Calculated properties

PBEsol run on PbSrTi2O6 (space group P4mm), +1.5% uniaxial strain along [110] finished: a-axis lattice constant = 3.922 Å, unit cell dimension c = 7.851 Å, crystal density = 6.689 g/cm³, average nearest-neighbour interatomic distance = 2.066 Å, shortest O–neighbor distance in the first coordination shell = 1.847 Å, largest O–ligand distance in the first coordination shell = 2.072 Å
PBEsol run on strontium niobium tin oxide (Sr2NbSnO6) (space group P4/mmm), at 6 GPa finished: a-axis lattice constant = 5.670 Å, unit cell dimension c = 3.994 Å, crystal density = 6.245 g/cm³, average nearest-neighbour interatomic distance = 2.165 Å, Nb-site bond length averaged over the 6 nearest neighbours = 1.999 Å
PBE run on ordered Al0.625Ga0.375N (space group P-4) finished: a-axis lattice constant = 4.455 Å, unit cell dimension c = 8.913 Å, crystal density = 4.282 g/cm³, average nearest-neighbour interatomic distance = 1.916 Å, shortest Al–neighbor distance in the first coordination shell = 1.901 Å, largest Al–ligand distance in the first coordination shell = 1.911 Å
PBE run on vanadium monoxide (VO) (space group R-3m), +0.5% uniaxial strain along [0001] finished: a-axis lattice constant = 3.181 Å, unit cell dimension c = 6.628 Å, crystal density = 5.741 g/cm³, average nearest-neighbour interatomic distance = 2.143 Å, shortest O–neighbor distance in the first coordination shell = 2.143 Å, largest O–ligand distance in the first coordination shell = 2.143 Å [measured: unstrained VO (rock-salt, Fm-3m): density = 5.758 g/cm³ (287 K)]
PBE run on La4InSnGe4 (space group P4/m) finished: a-axis lattice constant = 7.740 Å, unit cell dimension c = 4.459 Å, crystal density = 6.711 g/cm³, average nearest-neighbour interatomic distance = 2.903 Å
PBE run on YIn2N3 (space group Immm), +0.8% biaxial strain in the (001) plane finished: a-axis lattice constant = 3.403 Å, b = 4.887 Å, unit cell dimension c = 9.892 Å, crystal density = 7.279 g/cm³, average nearest-neighbour interatomic distance = 2.351 Å, shortest N–neighbor distance in the first coordination shell = 2.333 Å
PBEsol run on TiVO4 (space group Cmmm), -0.8% biaxial strain in the (100) plane finished: a-axis lattice constant = 6.459 Å, b = 6.449 Å, unit cell dimension c = 2.852 Å, crystal density = 4.552 g/cm³, average nearest-neighbour interatomic distance = 1.911 Å, shortest O–neighbor distance in the first coordination shell = 1.896 Å
PBEsol run on InGa3As2Sb2 (space group Pm) finished: a-axis lattice constant = 6.946 Å, b = 4.232 Å, unit cell dimension c = 7.325 Å, crystal density = 5.532 g/cm³, average nearest-neighbour interatomic distance = 2.527 Å, β angle of the conventional unit cell = 90.14 deg
PBE run on ordered Sn0.25Ge0.75S0.5Se0.5 (space group Imm2), at 1 GPa finished: a-axis lattice constant = 5.636 Å, b = 5.676 Å, unit cell dimension c = 11.40 Å, crystal density = 5.087 g/cm³, average nearest-neighbour interatomic distance = 2.613 Å, shortest S–neighbor distance in the first coordination shell = 2.452 Å
PBE+D3(BJ) run on Sb2OSe2 (space group P4/nmm) finished: a-axis lattice constant = 3.946 Å, unit cell dimension c = 14.04 Å, crystal density = 6.342 g/cm³, average nearest-neighbour interatomic distance = 2.516 Å, shortest O–neighbor distance in the first coordination shell = 2.316 Å, largest O–ligand distance in the first coordination shell = 2.316 Å
PBE+D3(BJ) run on chromium(II) fluoride (CrF2) (space group P2_1/c), +1.2% biaxial strain in the (100) plane finished: a-axis lattice constant = 3.584 Å, b = 4.727 Å, unit cell dimension c = 5.579 Å, crystal density = 3.738 g/cm³, average nearest-neighbour interatomic distance = 1.984 Å, shortest F–neighbor distance in the first coordination shell = 1.984 Å [measured: CrF2 (P21/c): a = 3.513, b = 4.713, c = 5.565 Å (293 K, powder XRD, on the paper's own axes); unstrained CrF2 (monoclinic, P21/c): density = 3.79 g/cm³]
PBE run on titanium nickel silicide (Ti3NiSi4) (space group Pmm2), at 16 GPa finished: a-axis lattice constant = 3.666 Å, b = 7.343 Å, unit cell dimension c = 3.719 Å, crystal density = 5.218 g/cm³, average nearest-neighbour interatomic distance = 2.564 Å, shortest Ti–neighbor distance in the first coordination shell = 2.551 Å
r²SCAN run on intermetallic LaZn2 (space group P6/mmm) finished: a-axis lattice constant = 4.598 Å, unit cell dimension c = 3.738 Å, crystal density = 6.542 g/cm³, average nearest-neighbour interatomic distance = 2.852 Å
PBEsol run on platinum nickel germanide (PtNiGe2) (space group P2_1/c), -3.6% uniaxial strain along [001] finished: a-axis lattice constant = 7.244 Å, b = 5.996 Å, unit cell dimension c = 5.354 Å, crystal density = 11.40 g/cm³, average nearest-neighbour interatomic distance = 2.376 Å, shortest Ni–neighbor distance in the first coordination shell = 2.345 Å
PBE run on HoV2Fe10 (space group Immm) finished: a-axis lattice constant = 4.674 Å, b = 8.406 Å, unit cell dimension c = 8.485 Å
PBE run on MgMnGe4 (space group I4/mcm) finished: a-axis lattice constant = 6.179 Å, unit cell dimension c = 10.67 Å